zinc-blende CdSe [F-43m], +0.75% uniaxial strain parallel to [111]
functional: WC
calculated band gap: 0.4 eV
experiment: unstrained CdSe (sphalerite, F-43m): band gap 1.7 eV (300 K, direct)

HfZrV6Ge4 [Amm2]
functional: optB86b-vdW
remark: doubtful: it includes the strain energy of another functional's geometry
energy of formation: -0.5 eV/atom

Ta2Co2Al [P4/mbm], biaxially strained by -1.5% in the (001) plane
functional: r²SCAN
lattice constant a: 6.720 Å
lattice constant c: 3.111 Å
density: 11.98 g/cm³
mean distance to the nearest neighbour: 2.484 Å
shortest distance from Co to its first shell of neighbours: 2.445 Å
longest distance from Co to its first shell of neighbours: 2.639 Å

CsCl-type RuAl, biaxially strained by -0.8% in the (110) plane
functional: HSE06
calculated band gap: 0.0 eV
experiment: unstrained RuAl (Pm-3m): band gap 0 eV (metallic, no gap)

Mn4CoIr3 [I4/mmm]
functional: MACE-MPA-0 (machine-learned potential)
shear modulus (Hill average): 97.07 GPa
Young's modulus (Hill average): 254.4 GPa
elastic constant C11: 403.1 GPa
elastic constant C12: 72.56 GPa
elastic constant C13: 194.7 GPa
elastic constant C33: 279.9 GPa

Hf3Zr3RuBi2 [P-62m]
functional: SevenNet-l3i5 (machine-learned potential)
energy of formation: -0.4 eV/atom

VZn5Ag2 [I4/mmm], on the lattice of VAu5Ag2
functional: r²SCAN
spin polarisation near the Fermi level: -8.13 %

Na2PdBr6 [R-3]
functional: HSE06+D3(BJ)
energy of formation: -1.1 eV/atom

RbLiMgSe2 [I-4m2]
functional: LDA
remark: doubtful: it includes the strain energy of another functional's geometry
energy of formation: -1.3 eV/atom

HfCuIn [P-62m], +1.5% biaxial (0001) strain at constant perpendicular cell length
functional: r²SCAN-L
density of states within about 0.2 eV of the Fermi level: 0.380 states/eV per atom
energy relative to the unstrained cell: 7.644 meV/atom
mean in-plane stress, positive in tension: 4.034 GPa

NiSi [Pmmn], [100]–[001] shear strain: +1.2%
functional: vdW-DF-cx
density of states within about 0.2 eV of the Fermi level: 0.276 states/eV per atom
mean Fermi velocity: 5.862 10⁵ m/s

MnPt5Co6 [Cmmm]
functional: HSE06
net moment: 1.5 μB/atom